| compound | symmetry | case | functional | volume [Å³/atom] | lab value |
|---|---|---|---|---|---|
| B12 Th1 | Fm-3m, cubic | - | DFT (PBEsol) | 8.3 | - |
| 4H-SnS2 | P63mc | - | DFT (LDA) | 21.5 | - |
| D019 Fe3Ge | P63/mmc | - | MACE-MPA-0 (machine-learned potential) | 12.1 | volume 12.21 Å³/atom (diffraction) |
| CuPt-ordered In0.5Ga0.5P | R3m, rhombohedral | under 1 GPa | MACE-MPA-0 (machine-learned potential) | 23.6 | - |
| cubic CsCdCl3 | Pm-3m | - | PET-OMat-S (machine-learned potential) | 30.3 | volume 28.12 Å³/atom (diffraction) |
| Al1 O3 Sc1 | R3c, rhombohedral | - | rigid-ion Morse (force field) | 10.0 | Al1 O3 Sc1 (Pnma): volume 9.30 Å³/atom (diffraction) |
| Cd5 Hg1 S3 Te3 | P3m1, trigonal | - | DFT (r2SCAN) | 30.3 | - |
| Al2 O3 | R-3, rhombohedral | - | DFT (PBE) | 9.2 | Al2 O3 (R-3c): volume 8.48 Å³/atom (diffraction) |
| TmSc | P-6m2 | - | MACE-MPA-0 (machine-learned potential) | 27.3 | - |
| L12 AuCu3 | Pm-3m, cubic | - | DFT (LDA) | 12.4 | volume 13.08 Å³/atom (diffraction) |
| AuZn | R-3m | - | PBE+D3 | 15.9 | AuZn (Pm-3m): volume 16.23 Å³/atom (diffraction) |
| C5 Pb2 Si3 | R3m, rhombohedral | - | DFT (PBEsol) | 13.2 | - |
| Hf1 N3 Ti1 Zr1 | Imm2, orthorhombic | (001) plane strained biaxially by +0.8% | DFT (PBE) | 11.3 | - |
| C5Si | P3m1 | -0.75% biaxial strain in the (0001) plane | non-SCC DFTB+LJ (tight binding) | 7.7 | - |
| CsBSe3 | P21/c | -3% uniaxial strain along [010] | MACE-MPA-0+D3(BJ) (machine-learned potential) | 28.1 | unstrained CsBSe3 (P21/c): volume 28.56 Å³/atom (diffraction) |
| In1 Sb1 | Immm, orthorhombic | (100) plane strained biaxially by -1% | DFT (PBEsol) | 26.1 | unstrained In1 Sb1 (F-43m): volume 33.98 Å³/atom (diffraction) |